crystal, space group, case, method, remark, result, measured
B1 YN, -, -0.8% biaxial strain in the (110) plane, rSCAN, -, calculated E_g (direct) 0.893 eV, "unstrained YN (Fm-3m): smallest direct gap = 1.45 eV (powder, optical absorption edge)"
Zn2TlRbP2, P-3m1, -, HSE06, -, calculated E_g (direct) 1.660 eV, -
BaRuO4, I41/amd, -, HSE06, -, calculated E_g (direct) 2.571 eV; maximum atom-resolved spin moment 1.117 Bohr magnetons; median of the optical transition energies 8.115 eV, -
HfO3, Cmcm, +1% biaxial strain in the (010) plane, DD-RSH-CAM, -, calculated E_g (direct) 7.259 eV; median of the optical transition energies 14.24 eV, -
AsN9, R-3, -, HSE06+D3, -, calculated E_g (direct) 4.632 eV; hole conductivity effective mass (directional harmonic mean) 2.919 mₑ, -
Pt8SeS7, P1, +0.8% uniaxial strain along [010], Hartree-Fock, -, calculated E_g (direct) 9.340 eV, -
Cs3Cl2Br, P-3m1, -, GW (G₀W₀@PBE), -, calculated E_g (direct) 7.189 eV, -
Ga2In2Te3Se3, Cm, on the lattice of In2Ga2Te3S3, evGW@r2SCAN, -, calculated E_g (direct) 1.373 eV, -
CdAgCuGeSe2Te2, P1, -2% uniaxial strain along [010], r2SCAN, -, calculated E_g (direct) 0.172 eV, -
MgRbK3P2, R3m, on the lattice of K3RbCdP2, HSE06, -, calculated E_g (direct) 1.285 eV, -
In3PAs2, Imm2, -, HSE06, -, calculated E_g (direct) 0.687 eV, "In3PAs2 (alloy, F-43m): band gap = 0.7 eV (0 K, transmission edge and photoluminescence)"
SiGe7, P-4m2, at 6 GPa, LDA, -, calculated E_g (direct) 0.447 eV, -
Ba3ZnP2O, P4/mmm, at 1.5 GPa, evGW@r2SCAN, -, calculated E_g (direct) 1.569 eV, -
C10H18Br2N4S2Sn, P-1, -2.4% uniaxial strain along [010], HISS, "doubtful: the cells may differ in a second way, such as a distortion that only some of them made, so their differences needn't come from the stated change", calculated E_g (direct) 4.935 eV; hole conductivity effective mass (directional harmonic mean) 2.717 mₑ, -
C5FeS5, C2/c, -, LDA, -, calculated E_g (direct) 2.043 eV, -
Pb5CdS2Se4, P1, on the lattice of CdHg5S2Se4, LDA, -, calculated E_g (direct) 0.515 eV, -
MgCd2ZnTe4, R3m, -0.75% biaxial strain in the (0001) plane, AK13, -, calculated E_g (direct) 1.907 eV, -
Zn3Pb3Se5Te, P3m1, -, HSE06, -, calculated E_g (direct) 1.690 eV, -
Ag3Rb2KO6, C2/m, -, DSH, -, calculated E_g (direct) 3.687 eV, -
Pb2ScBiO6, R-3, "+1.5% uniaxial strain along [0001], other dimensions held", HSE06, -, calculated E_g (direct) 2.766 eV; hole conductivity effective mass (directional harmonic mean) 1.217 mₑ; E_strain 1.309 meV per atom; tension-positive uniaxial stress 2.489 GPa, -
pyrite-type GeN2, -, -2% uniaxial strain along [111], GW (G₀W₀@r2SCAN), -, calculated E_g (direct) 4.839 eV; median of the optical transition energies 10.40 eV, -
CsSbF4, C2, on the lattice of CsAsF4, DD-r2SCANH, -, calculated E_g (direct) 7.889 eV, -
C18H12N2S2, P-1, at 2 GPa, HSEsol, -, calculated E_g (direct) 1.075 eV, -
GeSi5, C222, -, HSE06, -, calculated E_g (direct) 1.184 eV; hole conductivity effective mass (directional harmonic mean) 0.208 mₑ, -